C15 LaRh2 [Fd-3m] | r²SCAN | modulus of rigidity (Hill average): 48.51 GPa | Young's modulus E in the Hill approximation: 131.0 GPa | elastic modulus C11: 188.0 GPa | elastic modulus C12: 125.2 GPa | elastic modulus C44: 64.95 GPa | Voigt-Reuss-Hill Poisson ratio ν_VRH: 0.351
monoclinic ordered CdTe0.25Se0.75 [Cm] | PET-OMAD-S (machine-learned potential) | modulus of rigidity (Hill average): 14.18 GPa | Young's modulus E in the Hill approximation: 38.70 GPa | largest normal-mode wavenumber at the simulation cell's Brillouin-zone center: 179.6 cm⁻¹ | alloy formation enthalpy from the P63mc parent compounds CdSe and CdTe: 12.23 meV atom⁻¹ | Voigt-Reuss-Hill Poisson ratio ν_VRH: 0.364 | isotropic aggregate V_P: 3.410 km/s
cubic Be3ZnTe4 [P-43m] | PET-OMAD-S (machine-learned potential) | modulus of rigidity (Hill average): 35.73 GPa | Young's modulus E in the Hill approximation: 88.22 GPa | largest normal-mode wavenumber at the simulation cell's Brillouin-zone center: 505.3 cm⁻¹ | alloy formation enthalpy from the F-43m parent compounds ZnTe and BeTe: 14.50 meV atom⁻¹ | Voigt-Reuss-Hill Poisson ratio ν_VRH: 0.235 | isotropic aggregate V_P: 4.404 km/s
tetragonal TiCoCu2 [P4mm] | MACE-MPA-0 (machine-learned potential) | modulus of rigidity (Hill average): 39.28 GPa | Young's modulus E in the Hill approximation: 108.8 GPa | elastic modulus C11: 176.3 GPa | elastic modulus C12: 164.9 GPa | elastic modulus C13: 127.1 GPa | elastic modulus C33: 235.8 GPa
orthorhombic Al3N2P [Imm2] | PBEsol | modulus of rigidity (Hill average): 79.11 GPa | Young's modulus E in the Hill approximation: 201.0 GPa | Voigt-Reuss-Hill Poisson ratio ν_VRH: 0.270 | Vickers hardness (empirical model): 11.95 GPa | isotropic aggregate V_P: 9.207 km/s | isotropic aggregate V_S: 5.168 km/s
B1 sodium iodide, P = 1.5 GPa | PET-OMAD-S (machine-learned potential) | modulus of rigidity (Hill average): 10.99 GPa | Young's modulus E in the Hill approximation: 28.48 GPa | elastic modulus C11: 51.04 GPa | elastic modulus C12: 9.31 GPa | elastic modulus C44: 6.94 GPa | Voigt-Reuss-Hill Poisson ratio ν_VRH: 0.296 [experimental value: NaI (Fm-3m) at ambient pressure: shear modulus 8.59 GPa, C11 30.1 GPa (single crystal), C12 9 GPa (single crystal), C44 7.33 GPa (300 K); NaI (NaCl structure, Fm-3m) at ambient pressure: Young's modulus 21.85 GPa (polycrystal, 298 K, Voigt-Reuss-Hill average of single-crystal constants, from single-crystal elastic constants); NaI (cubic, Fm-3m) at ambient pressure: Poisson's ratio 0.27 (293 K, polycrystal average from single-crystal data)]
hcp magnesium metal [P63/mmc] | PET-MAD-S 1.6 (machine-learned potential) | modulus of rigidity (Hill average): 20.60 GPa | Young's modulus E in the Hill approximation: 52.27 GPa | elastic modulus C11: 65.79 GPa | elastic modulus C12: 30.69 GPa | elastic modulus C13: 18.29 GPa | elastic modulus C33: 73.11 GPa [experimental value: shear modulus 16.7 GPa (hcp, single crystal, minimum over crystal directions), Young's modulus 45 GPa (hcp, 298 K), C11 58.6 GPa (single crystal), C12 26.1 GPa (hcp), C13 21.7 GPa (experimental value quoted from the AIP Handbook), C33 61.5 GPa (single crystal)]
tetragonal HgAl2S4 [I-4] | PBEsol | modulus of rigidity (Hill average): 22.49 GPa | Young's modulus E in the Hill approximation: 57.01 GPa | elastic modulus C11: 58.92 GPa | elastic modulus C12: 27.44 GPa | elastic modulus C13: 34.03 GPa | elastic modulus C33: 59.69 GPa
wurtzite lithium iodide | LDA | modulus of rigidity (Hill average): 4.92 GPa | Young's modulus E in the Hill approximation: 13.58 GPa | total energy with respect to the NaCl-type structure: 21.25 meV atom⁻¹ | Voigt-Reuss-Hill Poisson ratio ν_VRH: 0.380 | isotropic aggregate V_P: 2.614 km/s [experimental value: LiI (Fm-3m): Poisson's ratio 0.264 (single crystal, 300 K); LiI (NaCl structure, Fm-3m): shear modulus 10.89 GPa (polycrystal, 298 K, Voigt-Reuss-Hill average of single-crystal constants, from single-crystal elastic constants), Young's modulus 27.45 GPa (polycrystal, 298 K, Voigt-Reuss-Hill average of single-crystal constants, from single-crystal elastic constants), longitudinal speed of sound 2.844 km/s (polycrystal, derived from elastic constants and density, VRH average)]
tetragonal Cu2ZnGeTe4 [I-42m] | PET-OMAD-S (machine-learned potential) | modulus of rigidity (Hill average): 21.98 GPa | Young's modulus E in the Hill approximation: 58.07 GPa | elastic modulus C11: 72.65 GPa | elastic modulus C12: 44.74 GPa | elastic modulus C13: 44.86 GPa | elastic modulus C33: 71.66 GPa
B3 beryllium telluride | PET-OMAD-S (machine-learned potential) | modulus of rigidity (Hill average): 38.35 GPa | Young's modulus E in the Hill approximation: 94.35 GPa | elastic modulus C11: 94.39 GPa | elastic modulus C12: 40.23 GPa | elastic modulus C44: 48.42 GPa | Voigt-Reuss-Hill Poisson ratio ν_VRH: 0.230 [experimental value: BeTe (F-43m): C11 89 GPa (film, Raman frequencies of folded acoustic phonons)]
V3S2 [R32] | PET-OMat-S (machine-learned potential) | modulus of rigidity (Hill average): 48.82 GPa | Young's modulus E in the Hill approximation: 130.8 GPa | elastic modulus C11: 170.3 GPa | elastic modulus C12: 96.00 GPa | elastic modulus C13: 120.0 GPa | elastic modulus C33: 252.9 GPa
cubic ordered InSb0.25P0.75 [P-43m] | PBEsol | modulus of rigidity (Hill average): 27.55 GPa | Young's modulus E in the Hill approximation: 71.42 GPa | largest normal-mode wavenumber at the simulation cell's Brillouin-zone center: 295.6 cm⁻¹ | alloy formation enthalpy from the F-43m parent compounds InP and InSb: 41.39 meV atom⁻¹ | Voigt-Reuss-Hill Poisson ratio ν_VRH: 0.296 | Vickers hardness (empirical model): 4.159 GPa
Ba3SrCl8 [Pm-3m] | PET-OMAD-S (machine-learned potential) | modulus of rigidity (Hill average): 10.25 GPa | Young's modulus E in the Hill approximation: 27.84 GPa | largest normal-mode wavenumber at the simulation cell's Brillouin-zone center: 189.3 cm⁻¹ | alloy formation enthalpy from the Fm-3m parent compounds SrCl2 and BaCl2: 4.803 meV atom⁻¹ | Voigt-Reuss-Hill Poisson ratio ν_VRH: 0.358 | isotropic aggregate V_P: 3.619 km/s
hexagonal tantalum monophosphide [P-6m2] | PET-OMAD-S (machine-learned potential) | modulus of rigidity (Hill average): 112.7 GPa | Young's modulus E in the Hill approximation: 284.2 GPa | elastic modulus C11: 268.7 GPa | elastic modulus C12: 118.5 GPa | elastic modulus C13: 167.5 GPa | elastic modulus C33: 405.1 GPa
trigonal InAl2N3 [P3m1] | PBEsol | modulus of rigidity (Hill average): 85.00 GPa | Young's modulus E in the Hill approximation: 219.1 GPa | elastic modulus C11: 306.9 GPa | elastic modulus C12: 107.2 GPa | elastic modulus C13: 88.19 GPa
trigonal Hf2TiSi3 [P-3m1] | PET-MAD-S 1.6 (machine-learned potential) | modulus of rigidity (Hill average): 47.15 GPa | Young's modulus E in the Hill approximation: 125.7 GPa | elastic modulus C11: 192.9 GPa | elastic modulus C12: 67.92 GPa | elastic modulus C13: 115.9 GPa | elastic modulus C33: 145.8 GPa
tetragonal Ge5C [I-4m2] | PET-OMAD-S (machine-learned potential) | modulus of rigidity (Hill average): 46.57 GPa | Young's modulus E in the Hill approximation: 118.6 GPa | elastic modulus C11: 155.5 GPa | elastic modulus C12: 45.06 GPa | elastic modulus C13: 61.65 GPa | elastic modulus C33: 136.5 GPa
tetragonal ordered Zr0.5Ti0.5O2 [I41/amd] | PET-OMAD-S (machine-learned potential) | modulus of rigidity (Hill average): 54.95 GPa | Young's modulus E in the Hill approximation: 150.6 GPa | elastic modulus C11: 328.1 GPa | elastic modulus C12: 106.5 GPa | elastic modulus C13: 132.0 GPa | elastic modulus C33: 356.4 GPa [experimental value: Zr0.5Ti0.5O2 (alloy, Pbcn): Young's modulus 161 GPa (impulse excitation on ceramics of several porosities)]
tetragonal Rh2AlZn [P4/mmm] | PET-OMAD-S (machine-learned potential) | modulus of rigidity (Hill average): 96.70 GPa | Young's modulus E in the Hill approximation: 248.3 GPa | largest normal-mode wavenumber at the simulation cell's Brillouin-zone center: 327.9 cm⁻¹ | alloy formation enthalpy from the Pm-3m parent compounds RhZn and RhAl: -46.77 meV atom⁻¹ | Voigt-Reuss-Hill Poisson ratio ν_VRH: 0.284 | isotropic aggregate V_P: 5.818 km/s
tetragonal ordered CdTe0.5Se0.5 [P-4m2] | PET-OMAD-S (machine-learned potential) | modulus of rigidity (Hill average): 13.66 GPa | Young's modulus E in the Hill approximation: 37.21 GPa | largest normal-mode wavenumber at the simulation cell's Brillouin-zone center: 172.6 cm⁻¹ | alloy formation enthalpy from the F-43m parent compounds CdTe and CdSe: 14.38 meV atom⁻¹ | Voigt-Reuss-Hill Poisson ratio ν_VRH: 0.362 | isotropic aggregate V_P: 3.311 km/s
antifluorite lithium sulphide [Fm-3m], P = 20 GPa | PBE | modulus of rigidity (Hill average): 44.91 GPa | Young's modulus E in the Hill approximation: 118.6 GPa | elastic modulus C11: 159.0 GPa | elastic modulus C12: 85.13 GPa | elastic modulus C44: 51.20 GPa
LaScO3 [P-6m2] | PET-OMAD-S (machine-learned potential) | modulus of rigidity (Hill average): 37.42 GPa | Young's modulus E in the Hill approximation: 102.0 GPa | elastic modulus C11: 160.6 GPa | elastic modulus C12: 112.0 GPa | elastic modulus C13: 64.24 GPa | elastic modulus C33: 347.4 GPa
tetragonal BGaP2 [P-4m2] | LDA | modulus of rigidity (Hill average): 87.22 GPa | Young's modulus E in the Hill approximation: 211.8 GPa | elastic modulus C11: 245.2 GPa | elastic modulus C12: 37.85 GPa | elastic modulus C13: 77.51 GPa
TiNb2B6 [R-3m] | PET-OMAD-S (machine-learned potential) | modulus of rigidity (Hill average): 206.9 GPa | Young's modulus E in the Hill approximation: 480.7 GPa | largest normal-mode wavenumber at the simulation cell's Brillouin-zone center: 830.2 cm⁻¹ | alloy formation enthalpy from the P6/mmm parent compounds TiB2 and NbB2: -12.38 meV atom⁻¹ | Voigt-Reuss-Hill Poisson ratio ν_VRH: 0.162 | isotropic aggregate V_P: 9.083 km/s
L12 PtCu3, P = 4.5 GPa | PBEsol | modulus of rigidity (Hill average): 67.32 GPa | Young's modulus E in the Hill approximation: 183.2 GPa | elastic modulus C11: 268.5 GPa | elastic modulus C12: 194.8 GPa | elastic modulus C44: 100.8 GPa | Voigt-Reuss-Hill Poisson ratio ν_VRH: 0.361
orthorhombic InGaAlP3 [Imm2] | GFN1-xTB (tight binding) | modulus of rigidity (Hill average): 33.39 GPa | Young's modulus E in the Hill approximation: 86.73 GPa | Voigt-Reuss-Hill Poisson ratio ν_VRH: 0.299 | Vickers hardness (empirical model): 5.041 GPa | isotropic aggregate V_P: 5.654 km/s | isotropic aggregate V_S: 3.028 km/s
cubic ordered Cs0.75Rb0.25Cl [Pm-3m] | PBEsol | modulus of rigidity (Hill average): 7.04 GPa | Young's modulus E in the Hill approximation: 18.29 GPa | largest normal-mode wavenumber at the simulation cell's Brillouin-zone center: 116.8 cm⁻¹ | alloy formation enthalpy from the Fm-3m parent compounds RbCl and CsCl: 7.626 meV atom⁻¹ | Voigt-Reuss-Hill Poisson ratio ν_VRH: 0.299 | isotropic aggregate V_P: 2.744 km/s
hexagonal IrCu [P-6m2] | PET-MAD-S 1.6 (machine-learned potential) | modulus of rigidity (Hill average): 92.90 GPa | Young's modulus E in the Hill approximation: 244.5 GPa | elastic modulus C11: 409.8 GPa | elastic modulus C12: 169.6 GPa | elastic modulus C13: 139.8 GPa | elastic modulus C33: 305.6 GPa
K2SnF6 [Fm-3m] | PBEsol | modulus of rigidity (Hill average): 6.81 GPa | Young's modulus E in the Hill approximation: 18.04 GPa | elastic modulus C11: 26.50 GPa | elastic modulus C12: 12.37 GPa | elastic modulus C44: 6.65 GPa
trigonal InBNP [P3m1] | PBEsol | modulus of rigidity (Hill average): 76.49 GPa | Young's modulus E in the Hill approximation: 193.3 GPa | elastic modulus C11: 250.5 GPa | elastic modulus C12: 71.46 GPa | elastic modulus C13: 55.71 GPa | elastic modulus C33: 371.0 GPa
tetragonal WAs [I41md] | PET-OMAD-S (machine-learned potential) | modulus of rigidity (Hill average): 73.75 GPa | Young's modulus E in the Hill approximation: 198.3 GPa | elastic modulus C11: 300.6 GPa | elastic modulus C12: 206.2 GPa | elastic modulus C13: 167.6 GPa | elastic modulus C33: 248.6 GPa